Computed values

When TiBa2OF6 [Cc] is calculated with r²SCAN (remark: without LO-TO splitting), the highest zone-center phonon is 910 cm-1.
When pyrite-type ZnSe2 is calculated with r²SCAN (remark: without LO-TO splitting), the highest zone-center phonon is 274 cm-1.
We ran r²SCAN on RhLaAs [I41md] (remark: without LO-TO splitting) and found that its highest zone-center phonon is 242 cm-1.
When TiHf2Sr3O9 [P-3m1] is calculated with r²SCAN (remark: has imaginary modes; without LO-TO splitting), the highest zone-center phonon is 865 cm-1.
When CrCs3F7 [Pbam] is calculated with r2SCAN+U (remark: without LO-TO splitting), the highest zone-center phonon is 633 cm-1.
When Li5GaS4 [P21/m] is calculated with r²SCAN (remark: without LO-TO splitting), the highest zone-center phonon is 445 cm-1.
We ran r²SCAN on monoclinic InKRb2F6 (remark: without LO-TO splitting) and found that its highest zone-center phonon is 493 cm-1. Experimentally, InKRb2F6 (Fm-3m) has a highest zone-centre phonon of 507 cm⁻¹ (Raman scattering).
We ran r²SCAN on U2Cs2O7 [C2/m] (remark: without LO-TO splitting) and found that its highest zone-center phonon is 771 cm-1.
When InLaBa2S5 [Cmc21] is calculated with r2SCAN+rVV10 (remark: without LO-TO splitting), the highest zone-center phonon is 350 cm-1.
When MnCaF5 [C2/c] is calculated with r2SCAN+U (remark: without LO-TO splitting), the highest zone-center phonon is 632 cm-1.
When RhNbO4 [I41md] is calculated with r²SCAN (remark: without LO-TO splitting), the highest zone-center phonon is 812 cm-1.
We ran r²SCAN on V2AgAsO8 [P-3m1] (remark: has imaginary modes; without LO-TO splitting) and found that its highest zone-center phonon is 1024 cm-1.
When thortveitite-type V2Mn2O7 is calculated with r2SCAN+U (remark: has imaginary modes; without LO-TO splitting), the highest zone-center phonon is 877 cm-1.
When alpha-LiAlO2 [R-3m] is calculated with r²SCAN (remark: without LO-TO splitting), the highest zone-center phonon is 733 cm-1.
When GaLuO3 [P63cm] is calculated with r²SCAN (remark: without LO-TO splitting), the highest zone-center phonon is 721 cm-1.
When IrGaCaO6 [P-31c] is calculated with r²SCAN (remark: without LO-TO splitting), the highest zone-center phonon is 740 cm-1.